compound; space group; system; method; atomic volume [Å3/atom]; expt.
InKO2; R-3m, no. 166; -; r2SCAN+D4; 14.4; -
Na2KPdCl5F; Cm; -; DFT-HSE06; 24.5; -
Cu2CdSiS4; Pmn21; -; SevenNet-0 (machine-learned potential); 19.6; volume 19.24 Å³/atom (diffraction)
AgLaOSe; P4/nmm, no. 129; -1% uniaxial deformation along [001]; DFT-r2SCAN; 20.0; -
CdF6Si; R-3, no. 148; -; r2SCAN+D4+SOC; 12.0; -
ordered GaAs0.75Sb0.25; Amm2, no. 38; -; DFT-PBEsol; 24.1; -
CoP4Ru3Y2; C222, no. 21; (001)-plane biaxial strain: +2%; DFT-r2SCAN; 15.5; -
Hf2RhNi; P4/mmm; -; optB86b-vdW; 16.4; -
AsB2P; P-4m2, no. 115; -; LAK; 12.9; -
ordered BeS0.5Se0.5; P-4m2, no. 115; -; optPBE-vdW; 16.1; -
K3O4V; I-42m, no. 121; -; LDA+U; 18.7; volume 17.82 Å³/atom (diffraction)
MoAl7; P2/m; -; DFT-r2SCAN; 15.6; -